When Sc<sub>3</sub>Al (P6<sub>3</sub>/mmc) is calculated with SevenNet-0 (machine-learned potential), the formation energy is -0.30 eV per atom.
Experimentally, WSeS (P3m1) has an optical gap of 1.9 eV (film, 1 layer, 0 K, photoluminescence). When Cl substituting for S in WSeS (P-6m2) (1 in 8) is calculated with GFN1-xTB (tight binding), the theoretical largest E<sub>g</sub> near the Fermi energy is 0.781 eV and the theoretical E<sub>gap</sub> (HOMO-LUMO) is 0.000 eV.
We ran PBEsol on SbFeO<sub>3</sub> (R3m) (remark: doubtful) and found that its theoretical largest E<sub>g</sub> near the Fermi energy is 0.663 eV and its theoretical E<sub>gap</sub> (HOMO-LUMO) is 0.663 eV.
When a two-dimensional crystal of ZrSn<sub>2</sub>S<sub>6</sub> (C2/m) (number of layers: 1) is calculated with rev-vdW-DF2, the E<sub>vac</sub> − E<sub>CBM</sub> is 5.88 eV.
When the (0001) surface of Li<sub>3</sub>Ga<sub>2</sub> (R-3m) (4.6 Å slab) is calculated with PBE, the E<sub>vac</sub> − E<sub>F</sub> is 2.74 eV.
We ran WC on hexagonal Li3Sb (P63/mmc) and found that its direction-averaged hole mass m<sub>h</sub> (harmonic mean) is 0.435 m₀.
We ran SevenNet-0 (machine-learned potential) on the (10-10) surface of RuNi (R-3m) (4.5 Å slab) and found that its surface energy per unit area is 2.12 J m-2.
We ran r2SCAN on gallium at the silicon position (GaSi) (site 2 of 4) in TiPt<sub>3</sub>Si<sub>4</sub> (Pm) (1 of 16 replaced) and found that its substitutional energy is -0.08 eV.
In experiments on RuSi (P213), the band gap is 0.26 eV (electrical transport). When FeSi-type RuSi (P213) is calculated with HSE06 (remark: doubtful: the step to a band edge, which was taken from another method's bands, may not hold here), the theoretical bandgap energy is 0.64 eV.
We ran PBEsol on the (010) surface of Y<sub>2</sub>Al<sub>3</sub>SnSi (Cm) (10.3 Å slab) and found that its DOS within ~0.2 eV of E<sub>F</sub> is 0.484 states/eV per atom.
In experiments on Na3MnCPO7 (P21/m), the volume is 12.01 Å³/atom (300 K, diffraction). When Na3MnCPO7 (P21/m) is calculated with r2SCAN, the cell volume per atom is 11.8 Å^3/atom.
We ran r2SCAN on N substituting for C (site 2 of 3) in Ti8C5 (R-3m) (1 in 20) and found that its DOS within ~0.4 eV of E<sub>F</sub> is 0.459 states/eV per atom.
We ran r2SCAN+D3(BJ) on Li<sub>8</sub>BC<sub>7</sub> (P-1) (mid pair) (remark: doubtful: it includes the strain energy of another functional's geometry) and found that its E<sub>int</sub> of the pair (< 0 for attraction) is -3.771 eV.
We ran PBE on a neutral Zr vacancy in Zr2N2S (P63/mmc) (40-atom cell, from the pure elements) (remark: doubtful: it includes the strain energy of another functional's geometry) and found that its formation energy E<sub>f</sub> is 10.99 eV.
When lead at the indium position (PbIn) (next to 6 Te) in In<sub>4</sub>Te<sub>3</sub> (R-3m) (1 of 16 replaced) is calculated with PBE+D3(BJ), the DOS within ~0.4 eV of E<sub>F</sub> is 0.419 states/eV per atom.
We ran LDA on a neutral nickel-on-aluminum antisite (NiAl) (site 2 of 2) in PtNiAl<sub>2</sub> (I4/mmm) (32-atom supercell, elemental reference states) (remark: doubtful: it includes the strain energy of another functional's geometry) and found that its formation energy E<sub>f</sub> is 1.37 eV.